[PBEsol] tetragonal In₃PSb₂ (I4̄m2, #119): energy of formation = -0.08 eV/atom
[TASK] Sn2Ge3Te5 (Cm), +1.6% biaxial strain in the (001) plane: theoretical band gap = 0.58 eV
[PBE] 4H-SiC (P63mc), started as P63mc: density = 3.171 g/cm³, mean distance to the nearest neighbour = 1.894 Å, lattice constant a = 3.094 Å, lattice constant c = 10.13 Å, shortest distance from Si to another atom = 1.893 Å; vs expt.: density 3.2 g/cm³ (4H), a = 3.081, c = 10.085 Å (4H)
[PBE] tellurium-I: theoretical band gap = 0.17 eV; vs expt.: band gap 0.33 eV
[LDA] orthorhombic lead monoselenide (Cmcm, #63): volume = 26.6 Å³/atom; vs expt.: PbSe (Fm-3m): volume 28.67 Å³/atom (298 K, diffraction)
[PBEsol] TlBiSe2 (R-3m): density = 8.240 g/cm³, mean distance to the nearest neighbour = 3.011 Å, lattice constant a = 4.240 Å, lattice constant c = 22.18 Å, mean distance from the Se site to its 6 nearest neighbours = 3.072 Å; vs expt.: a = 4.25, c = 22.3 Å (x-ray diffraction)
[r2SCAN] orthorhombic perovskite potassium metaniobate, relaxed from orthorhombic Amm2 (remark: doubtful: it includes the strain energy of another functional's geometry): energy of formation = -2.80 eV/atom; vs expt.: formation enthalpy -1336 kJ/mol (orthorhombic perovskite, powder, 298 K, oxide melt solution calorimetry with thermochemical cycle)
[r2SCAN] GeSn3S5Se3 (Pm), +1.6% biaxial strain in the (001) plane, other dimensions held (remark: doubtful: the k-points may have missed a band edge, or a crossing of bands): hole mass (harmonic mean over directions) = 0.724 m_e
[LDA] monoclinic NaLaZr₂O₆ (Cm, #8): lowest optical phonon at the zone centre (negative if imaginary) = -83.27 cm⁻¹
[LAK] tetragonal SiGa (I4̄m2, #119): volume = 17.0 Å³/atom
[HSE06] ordered MoS₁.₅Te₀.₂₅Se₀.₂₅, 2D form (remark: doubtful): electron affinity = 4.23 eV
[optB88-vdW] AgAlO2 (I4mm), at 8 GPa: density of states within about 0.2 eV of the Fermi level = 0.228 states/eV per atom, mean Fermi velocity = 3.306 10⁵ m/s
[PBE+D3(BJ)] trigonal ordered In₀.₃₇₅Ga₀.₆₂₅Te₀.₃₇₅Se₀.₆₂₅ (P3m1, #156), -0.8% biaxial strain parallel to (112̄0): theoretical band gap = 0.00 eV
[r2SCAN] tetragonal TiCo₂Ni (P4/mmm, #123), +1.6% equibiaxial strain in (100), other strain components zero (remark: doubtful): net moment = 0.45 μB/atom
[revPBE] trigonal PbZnS₂ (P3m1, #156): energy of formation = -0.49 eV/atom
[GW (G0W0 from PBE)] SiSe2 (Ibam), +1.5% biaxial strain in the (100) plane: theoretical band gap = 2.88 eV; vs expt.: unstrained SiSe2 (phase not stated): band gap 2.4 eV